- β-tin Si, -1.2% uniaxial strain along [110]: GFN1-xTB (tight binding) atomic volume 16.7 Å^3/atom [expt.: unstrained Si (Fd-3m): volume 20.02 Å³/atom (298 K, diffraction)]
- Sn2Ba3 (space group P43212): HSE06@PBE (remark: doubtful: the k-points may have missed a band edge, or a crossing of bands) calculated electronic band gap 0.87 eV
- MoTaS2Se2 (space group P3m1), -2.25% biaxial strain in the (0001) plane, other dimensions held: PBE+D3(BJ) mean NN distance 2.460 Å, minimum first-shell coordination distance d_min of Ta 2.433 Å, maximum distance from Ta to its first-shell neighbors 2.569 Å
- VTiHfTe6 (space group P3m1): PBE+D3(BJ) formation enthalpy -0.59 eV/atom
- ZrHfSiGeTe8, freestanding sheet, +2% uniaxial strain along a shortest lattice vector, other dimensions held: optB88-vdW calculated smallest direct gap 0.921 eV
- MoHf5C4 (space group P-3m1): GGA-PBEsol mass density 11.97 g cm⁻³, mean NN distance 2.201 Å, length of lattice vector a 3.225 Å, lattice parameter c 15.96 Å, mean distance between the molybdenum site and the 6 closest atoms 2.241 Å
- ZrSiO4 (space group F-43m): GGA-PBEsol atomic volume 23.4 Å^3/atom [expt.: ZrSiO4 (I41/amd): volume 10.99 Å³/atom (diffraction)]
- WTiC (space group P3m1): r²SCAN atomic volume 12.5 Å^3/atom